- PtS2 (platinum disulphide) [R-3m, #166]: r2SCAN band gap Eg neglecting spin-orbit coupling (r2SCAN) 1.53 eV; vs measured: PtS2 (P-3m1): band gap = 0.7 eV (powder, quoted from Hulliger)
- Cs2NpNb3O12 [R-3m, #166]: r2SCAN band gap Eg neglecting spin-orbit coupling (r2SCAN) 0.96 eV
- K2GeTe3O12 [R-3m, #166]: r2SCAN band gap Eg neglecting spin-orbit coupling (r2SCAN) 1.64 eV
- Ca4PNSe [Cmcm, #63]: r2SCAN band gap Eg neglecting spin-orbit coupling (r2SCAN) 1.15 eV
- CsCuCdS2 [Cmme, #67]: r2SCAN band gap Eg neglecting spin-orbit coupling (r2SCAN) 2.47 eV
- gamma′-gallium monoselenide: r2SCAN band gap Eg neglecting spin-orbit coupling (r2SCAN) 1.32 eV; vs measured: GaSe (layered): band gap = 2.05 eV
- ordered Rb0.5K0.5AuS [Amm2, #38]: r2SCAN band gap Eg neglecting spin-orbit coupling (r2SCAN) 2.34 eV
- AgAsOS [P21, #4]: r2SCAN band gap Eg neglecting spin-orbit coupling (r2SCAN) 2.12 eV
- Pd3As2S8 [P-3m1, #164]: r2SCAN band gap Eg neglecting spin-orbit coupling (r2SCAN) 1.32 eV
- NaHfO(AsO4) [C2/c, #15]: r2SCAN band gap Eg neglecting spin-orbit coupling (r2SCAN) 3.83 eV
- BeNH [P4/nmm]: r2SCAN band gap Eg neglecting spin-orbit coupling (r2SCAN) 3.91 eV
- Cu2CdGeTe2S2 [Fmm2, #42]: r2SCAN band gap Eg neglecting spin-orbit coupling (r2SCAN) 0.23 eV